DFT results

Calculations on hexagonal ZnS (B4-type starting model) with PBE+D3(BJ) yield an energy difference ΔE with respect to the R3m phase of 2.20 meV per atom.
With r2SCAN meta-GGA, we obtain for PdNi3SiGe3 in Pm (shear strain of +3.38% between the [001] and [010] directions) a density of electronic states g(E) within roughly 0.2 eV on either side of the Fermi level of 0.292 states/eV per atom.
Calculations on AuCuSn2 in P-6m2 (+0.8% biaxial strain in the (0001) plane) with MACE-MPA-0 (machine-learned potential) yield a volume of 21.8 Å3/atom.
With DFT-LDA, we obtain for Sn2SiGe3 in Imm2 a volume of 24.9 Å3/atom.
Calculations on Sr2SiCO6 in R32 (+3% biaxial strain in the (0001) plane) with DFT (PBE) yield a volume of 16.1 Å3/atom.
Calculations on stannite Cu2FeSnS4 with DFT (PBE) yield a magnetization M of 0.49 μB per atom.
With PET-OMat-S (machine-learned potential), we obtain for Mo2GaC MAX phase (-0.8% uniaxial deformation along [1-100]) a volume of 13.4 Å3/atom.
With DFT (PBE), we obtain for Ga5As3Sb2 in R3m (+0.5% (0001) biaxial strain) a strain along the (0001) plane normal of -0.236 %.
With BLYP, we obtain for Ni4AuCuSn2 in R-3m (-3.6% (10-10) biaxial strain) a volume of 15.0 Å3/atom.
Calculations on NaLaTi2O6 in Amm2 (with the lattice vectors of NaLaHf2O6) with DFT (PBEsol) yield a computed direct band gap of 2.925 eV.
With DFT (PBEsol), we obtain for ScGaAl2As4 in I4/mmm a density of electronic states g(E) within roughly 0.2 eV on either side of the Fermi level of 0.400 states/eV per atom.
Calculations on Ti2Ru3Al3 in P-4m2 with r2SCAN meta-GGA yield a computed E_gap of 0.00 eV.
With DFT (PBE), we obtain for BaSrAl8 in Cmmm a B_0 of 54 GPa.
With DFT (PBEsol), we obtain for Nb2O5 in Pbam a volume of 16.9 Å3/atom. Experiment gives Nb2O5 (C2/c) a volume of 11.91 Å³/atom (diffraction).
Calculations on Ta3C2Si in P63/mmc (-1.5% biaxial strain in the (0001) plane, other dimensions held) with r2SCAN+SOC yield a density of electronic states g(E) within roughly 0.4 eV on either side of the Fermi level of 0.416 states/eV per atom.
With PET-OMAD-S (machine-learned potential), we obtain for La2CdPb in Amm2 a B_0 of 45 GPa.
Calculations on MAX-phase Ta2GaC with DFT-LDA yield a density of electronic states g(E) within roughly 0.2 eV on either side of the Fermi level of 0.403 states/eV per atom.
Calculations on CuAl2-type Ta2Ni in I4/mcm with DFT (PBEsol) yield a density of electronic states g(E) within roughly 0.2 eV on either side of the Fermi level of 1.005 states/eV per atom.
With DFT-LDA, we obtain for CuIn in R-3m (under 20 GPa) a computed E_gap of 0.00 eV.
Calculations on B2 ScAg with DFT-LDA yield a volume of 18.6 Å3/atom. In the lab, ScAg (Pm-3m) shows a volume of 19.86 Å³/atom (diffraction).
Calculations on NaCl-type LaTe with DFT (PBEsol) (remark: without LO-TO splitting) yield a top zone-centre optical mode of 157 cm-1.
With HSE06 hybrid DFT, we obtain for ScYAl2O6 in P-3m1 (under 2.5 GPa) a computed E_gap of 5.58 eV.
With DFT (PBE), we obtain for Pb2ZrSnO6 in Pmm2 a volume of 14.8 Å3/atom.
With PET-OMat-S (machine-learned potential), we obtain for vacancy-ordered double perovskite Cs2TiCl6 a volume of 32.9 Å3/atom. As measured, it has a volume of 29.64 Å³/atom (diffraction).